Calculated properties

We ran HSE06+D3(BJ) on triclinic CdHg₅O₆ (P1̄) and found that its calculated band-gap energy is 1.72 eV.
We ran HSE on tetragonal Dy₂Pd₂Cd (P4/mbm) and found that its calculated band-gap energy is 0.00 eV.
When rhombohedral Ru (R3̄m) is calculated with WC, the calculated band-gap energy is 0.00 eV. When Ru (P63/mmc) is measured, the band gap is 0 eV (a metal, no gap).
We ran TM on L10 CoNi (P4/mmm) and found that its calculated band-gap energy is 0.00 eV.
We ran HSE on the (100) surface of Ti4Mo (I4/m) (10.7 Å film) and found that its calculated band-gap energy is 0.00 eV.
When a (110) slab of tetragonal Mg₂NbPd₃ (P4/mmm) (8.2 Å film) is calculated with HSE, the calculated band-gap energy is 0.00 eV.
When a (100) slab of triclinic Zn₃Sb₂ (P1̄) (12.7 Å film) is calculated with HSE, the calculated band-gap energy is 0.85 eV.
We ran r²SCAN on a (100) slab of orthorhombic NaIO₃ (Pnma) (9.6 Å film) and found that its calculated band-gap energy is 4.03 eV.